DFT results

According to r2SCAN+rVV10, trigonal In15RhGe16Te48 in No. 149 has an enthalpy of formation of -0.27 eV atom⁻¹.

At the DFT-r2SCAN level, orthorhombic Sc6MgIr5 in No. 71 shows a cell volume per atom of 17.1 A^3/atom.

At the G₀W₀@r2SCAN level, rhombohedral TlAsO3 in No. 148 shows a quasi-particle gap from single-shot GW of 4.43 eV.

According to DFT-r2SCAN, the (210) surface of beta′-CuZn has a surface energy per unit area of 1.54 J m⁻².

At the DFT-r2SCAN level, the (11-20) surface of trigonal Ca2Au6Sb in No. 164 shows a vacuum work function of 4.34 eV.

According to DFT-r2SCAN, cubic ScZr6N8 in No. 225 has an elongation of the Wulff polyhedron of 1, a flatness of the Wulff construction of 1, a weighted surface energy of the Wulff shape of 1.488 J m⁻² and a formation energy ΔE_f for a 5 nm crystallite of -1.728 eV atom⁻¹.

According to DFT-r2SCAN, the (105) surface of tetragonal Ag2ZnIn2S5 in No. 122 has a surface energy per unit area of 0.49 J m⁻².

At the DFT-r2SCAN level, hexagonal YHf2B6 in No. 191 (face: (0 0 1)) shows a minimum surface energy among terminations of the (001) plane of 1.58 J m⁻² and a work function Φ of the (001) surface (lowest-energy termination) of 3.96 eV.

According to r2SCAN+D4, triclinic AuSeO3 in No. 2 has a total magnetic moment per atom of 0.00 μB per atom.

In the lab, PtTe2 (P-3m1) shows a formation enthalpy of -81 kJ/mol, or -0.28 eV/atom (powder, 298.15 K, calorimetry). At the optB86b-vdW level, 1T-PtTe2 shows an enthalpy of formation of -0.38 eV atom⁻¹.

According to DFT-r2SCAN, the (110) surface of cubic Sc3AuN in No. 221 has a vacuum work function of 2.81 eV.

Experimentally, OsAl (Pm-3m) has a density of 13.288 g/cm³ (X-ray). According to r2SCAN-L, OsAl in Pm-3m has a mass density of 13.28 g/cm3 and a total density of states (TDOS) at E_F of 0.66 per eV per atom.

According to r2SCAN+U, monoclinic Ca8PbZnFe6Si16O48 in No. 5 has a mass density of 3.85 g/cm3 and a signed distance to the hull of all other phases (positive above) of 25 meV/atom.

At the DFT-r2SCAN level, the (001) surface of tetragonal AgAl3As2Se2 in No. 115 (remark: may be polar) shows a surface energy per unit area of 0.99 J m⁻².

At the the study of doping limits (r2SCAN+rVV10, against HSE06's band edges) level, KBa3Ga5Se10Cl2 in P1 shows an n-type dopability limit below the conduction-band minimum (CBM) of 1.24 eV and an E_pin(p-type) − E_VBM of 0.78 eV.

According to DFT-r2SCAN, the (100) surface of Sr3Hf2O7 in Cmc21 has a surface energy per unit area of 0.80 J m⁻².